Calculated properties

Crystal, Symmetry, System, observed, Functional, Result
Ba4ZrAs4, No. 14, -, -, DFT (r2SCAN), shear modulus of elasticity 13 GPa; elastic modulus (E) 35 GPa
K4SnO4, No. 2, -, density = 3.12 g/cm³, DFT (r2SCAN), ρ_calc 3.13 g/cm3; energy above the convex hull of competing phases -99 meV per atom; E_coh 3.68 eV atom⁻¹
Bi3S4Br, No. 12, -, -, DFT (r2SCAN), ion-clamped dielectric constant 6.82; wavenumber of the lowest optical phonon at the Γ point 6 cm⁻¹; wavenumber of the highest vibrational mode at the Brillouin zone center with TO–LO splitting 295 cm⁻¹; mean wavenumber of the polar vibrational modes 9 cm⁻¹
InAlS2, I4/mcm, -, -, "HSE06 with spin-orbit coupling where it matters, over all directions", m_e* 0.15 m_0
LiCaCuGeS4, No. 7, -, -, DFT (r2SCAN), ρ_calc 3.05 g/cm3; energy above the convex hull of competing phases 48 meV per atom; E_coh 4.01 eV atom⁻¹
Cu2ZnGeTe4, No. 7, temperature: 300, "Cu2ZnGeTe4 (I-4): thermal conductivity = 3.8 W/(m K) (295 K, less the electrons' part, lattice part)", r2SCAN+rVV10, "κ_L,c(300 K) from DFT (r2SCAN) + phonon BTE 8.23 W/m·K"
NaAlTe2, No. 122, -, -, r2SCAN+rVV10, ρ_calc 3.82 g/cm3; E_coh 3.27 eV atom⁻¹
Si3H4, I-42d, -, -, GW (G₀W₀@r2SCAN), computed electronic band gap 5.01 eV
C40 TaSi2(11-20) slab, -, -, -, DFT (r2SCAN), E_surf 2.28 J/m²
Li2Cu9NiGa4S16, No. 6, -, -, DFT (r2SCAN), mean atomic volume 18.2 A^3/atom
Tl2Sb2O(PO4)2, No. 15, -, -, DFT (r2SCAN), heat of formation -1.81 eV atom⁻¹
Bi2S3, No. 12, -, -, hybrid DFT (HSE06), "assured electron density-of-states effective mass (HSE06) 0.82 m_0; minimum vertical separation between the two lowest conduction bands near the CBM (HSE06, up to 5 eV) 0.58 eV; mean conduction-band effective mass parallel to the layers from HSE06 0.27 m_0"
wurtzite AlP, No. 186, -, "AlP (cubic, F-43m): density = 2.4 g/cm³ (300 K); AlP (zincblende, F-43m): cohesive energy = 198 kcal/mol", r2SCAN+rVV10, ρ_calc 2.35 g/cm3; energy above the convex hull of competing phases -556 meV per atom; E_coh 4.37 eV atom⁻¹
D03 Fe3Ni, -, start: r²SCAN, -, G₀W₀@r2SCAN, τ_e at 2 eV (G₀W₀) 3.6 fs; G₀W₀ IMFP for 2 eV electrons 0.9 nm; quasihole lifetime at 2 eV from one-shot GW 8.8 fs; inelastic scattering length of holes at 2 eV in the G0W0 approximation 1.6 nm; G₀W₀ IMFP for 5 eV electrons 1.0 nm; majority-to-minority spin ratio of the inelastic mean free path of 2 eV electrons in the G₀W₀ approximation 45.5
CaPt4Sn12, No. 204, -, -, DFT (r2SCAN), width of the photon-energy range with indefinite permittivity 0.00 eV; CIELAB chroma C*_ab 5; lightness L* 80; a* (redness/greenness) -4; b* value -2; lowest plasma energy ħω_p over all polarisations 3.19 eV
α-PbO2-type SnO2, -, -, "SnO2 (rutile, P42/mnm): electronic permittivity = 3.9", DFT (r2SCAN), ion-clamped dielectric constant 4.21; wavenumber of the lowest optical phonon at the Γ point 144 cm⁻¹; wavenumber of the highest vibrational mode at the Brillouin zone center with TO–LO splitting 743 cm⁻¹
Al2O3, No. 8, -, Al2O3 (R-3c): volume = 8.50 Å³/atom (diffraction), DFT (r2SCAN), mean atomic volume 10.1 A^3/atom
Ba3Al6Si2O16, No. 5, -, -, DFT (PBEsol), net magnetic moment μ 0.00 μ_B/atom
HfAuSn, No. 216, -, -, DFT (r2SCAN), mean atomic volume 22.5 A^3/atom
XeF2, No. 194, -, -, HSE06+D3, computed electronic band gap 5.00 eV
VBO4, C2221, -, -, hybrid DFT (HSE06), computed direct band gap 4.46 eV
BiFeO4, No. 109, -, -, r2SCAN+U, shear modulus of elasticity 75 GPa; elastic modulus (E) 197 GPa
Sc3GaC(110) slab, No. 221, -, -, DFT (r2SCAN), E_surf 1.73 J/m²
Hg2CoMoO6, No. 2, -, -, r2SCAN+U, heat of formation -1.23 eV atom⁻¹